CdZnSi2As4 (I-4), +2% biaxial strain in the (100) plane, other dimensions held
functional: PBE0
remark: without LO-TO splitting
highest-frequency Γ mode without LO–TO splitting: 383 cm-1

KCdP (P63/mmc)
functional: DFT (LDA)
remark: without LO-TO splitting
highest-frequency Γ mode without LO–TO splitting: 293 cm-1

monoclinic Ag$_{2}$Ga$_{2}$S$_{3}$Se (C2)
functional: HISS
remark: without LO-TO splitting
highest-frequency Γ mode without LO–TO splitting: 374 cm-1

KSnFI2 (P21/m), -3% biaxial strain in the (001) plane
functional: r2SCAN+D3(BJ)
remark: without LO-TO splitting
highest-frequency Γ mode without LO–TO splitting: 402 cm-1

rhombohedral Cd$_{3}$BeSe$_{4}$ (R3m)
functional: PET-OMat-S (machine-learned potential)
remark: without LO-TO splitting
highest-frequency Γ mode without LO–TO splitting: 511 cm-1

tetragonal Na$_{3}$BiS$_{4}$ (I$\bar{4}$2m)
functional: DFT (r2SCAN)
remark: without LO-TO splitting
highest-frequency Γ mode without LO–TO splitting: 326 cm-1

triclinic BaAl$_{2}$SiSe$_{6}$ (P1), +2.4% (010) biaxial strain, out-of-plane dimension fixed
functional: DFT (r2SCAN)
remark: without LO-TO splitting
highest-frequency Γ mode without LO–TO splitting: 433 cm-1

tetragonal V$_{4}$GaSn (P4/mmm)
functional: SevenNet-l3i5 (machine-learned potential)
remark: without LO-TO splitting
highest-frequency Γ mode without LO–TO splitting: 292 cm-1

tetragonal HfGe$_{2}$SiO$_{8}$ (I$\bar{4}$m2)
functional: PET-OMat-S (machine-learned potential)
remark: without LO-TO splitting
highest-frequency Γ mode without LO–TO splitting: 936 cm-1

rhombohedral molybdenum triboride (MoB$_{3}$) (R$\bar{3}$m)
functional: DFT-PBEsol
remark: without LO-TO splitting
highest-frequency Γ mode without LO–TO splitting: 970 cm-1

K6Zn3O (C2/m), on the lattice of K6Hg3O
functional: DFT (r2SCAN)
remark: without LO-TO splitting
highest-frequency Γ mode without LO–TO splitting: 282 cm-1

orthorhombic Pb$_{2}$Sn$_{2}$SSe$_{3}$ (Pmm2)
functional: DFT-PBEsol
remark: without LO-TO splitting
highest-frequency Γ mode without LO–TO splitting: 179 cm-1

monoclinic CaOCl (C2/m)
functional: rev-vdW-DF2
remark: without LO-TO splitting
highest-frequency Γ mode without LO–TO splitting: 858 cm-1

tetragonal NiAgCu$_{2}$ (P4mm)
functional: MACE-MPA-0 (machine-learned potential)
remark: without LO-TO splitting
highest-frequency Γ mode without LO–TO splitting: 227 cm-1

InGaBi2 (I-42d)
functional: PET-OMat-S (machine-learned potential)
remark: without LO-TO splitting
highest-frequency Γ mode without LO–TO splitting: 164 cm-1

cubic CuSn$_{2}$ (Fm$\bar{3}$m)
functional: DFT (r2SCAN)
remark: without LO-TO splitting
highest-frequency Γ mode without LO–TO splitting: 130 cm-1

tetragonal Na$_{2}$HgSiSe$_{4}$ (I$\bar{4}$2m)
functional: DFT-PBEsol
remark: without LO-TO splitting
highest-frequency Γ mode without LO–TO splitting: 428 cm-1

trigonal mercury selenide (HgSe) (P3$_{2}$21), uniaxial strain ∥ [1$\bar{1}$00]: -1.5%
functional: hybrid DFT (HSE06)
remark: without LO-TO splitting
highest-frequency Γ mode without LO–TO splitting: 238 cm-1
measured: unstrained HgSe (F-43m): highest zone-centre phonon 133 cm⁻¹ (90 K, Raman scattering)

tetragonal Sc$_{3}$PdC (I4/mcm)
functional: MACE-MPA-0 (machine-learned potential)
remark: without LO-TO splitting
highest-frequency Γ mode without LO–TO splitting: 444 cm-1

Sr6SnGeNF (F-43m)
functional: DFT-PBEsol
remark: without LO-TO splitting
highest-frequency Γ mode without LO–TO splitting: 390 cm-1

tetragonal lanthanum oxybromide (LaOBr) (P4/nmm)
functional: DFT (r2SCAN)
remark: without LO-TO splitting
highest-frequency Γ mode without LO–TO splitting: 455 cm-1

orthorhombic HfNb$_{2}$ (Cmcm), using the TiNb$_{2}$ cell parameters
functional: DFT-PBEsol
remark: without LO-TO splitting
highest-frequency Γ mode without LO–TO splitting: 229 cm-1

indium antimonide (InSb), at 1 gigapascals
functional: DFT (r2SCAN)
remark: without LO-TO splitting
highest-frequency Γ mode without LO–TO splitting: 180 cm-1
measured: InSb (zinc blende, F-43m) at ambient pressure: highest zone-centre phonon 180 cm⁻¹ (Raman spectroscopy)

tetragonal BiSeO (I4/mmm)
functional: DFT-PBEsol
remark: without LO-TO splitting
highest-frequency Γ mode without LO–TO splitting: 390 cm-1

monoclinic PbMg$_{4}$S$_{3}$Se$_{2}$ (C2/m)
functional: PET-OMat-S (machine-learned potential)
remark: without LO-TO splitting
highest-frequency Γ mode without LO–TO splitting: 289 cm-1

Ba4Zr3PbO12 (Im-3m), -1.6% uniaxial strain along [111]
functional: DFT (r2SCAN)
remark: without LO-TO splitting
highest-frequency Γ mode without LO–TO splitting: 769 cm-1

trigonal SrZrSeO$_{6}$ (P312), using the SrZrTeO$_{6}$ cell parameters
functional: DFT-PBEsol
remark: without LO-TO splitting
highest-frequency Γ mode without LO–TO splitting: 627 cm-1

cubic NiCu$_{2}$Al (F$\bar{4}$3m)
functional: HSE12s
remark: without LO-TO splitting
highest-frequency Γ mode without LO–TO splitting: 296 cm-1

tetragonal Y$_{3}$Ni$_{2}$Au (P4/mmm)
functional: DFT (r2SCAN)
remark: without LO-TO splitting
highest-frequency Γ mode without LO–TO splitting: 179 cm-1

tetragonal AgH$_{4}$MoNO$_{4}$ (I$\bar{4}$)
functional: rVV10
remark: without LO-TO splitting
highest-frequency Γ mode without LO–TO splitting: 3196 cm-1

tetragonal NbRh$_{3}$Ge$_{2}$ (P4/mmm)
functional: hybrid DFT (HSE06)
remark: without LO-TO splitting
highest-frequency Γ mode without LO–TO splitting: 224 cm-1

SrPdIn (C2/m)
functional: DFT-PBEsol
remark: without LO-TO splitting
highest-frequency Γ mode without LO–TO splitting: 147 cm-1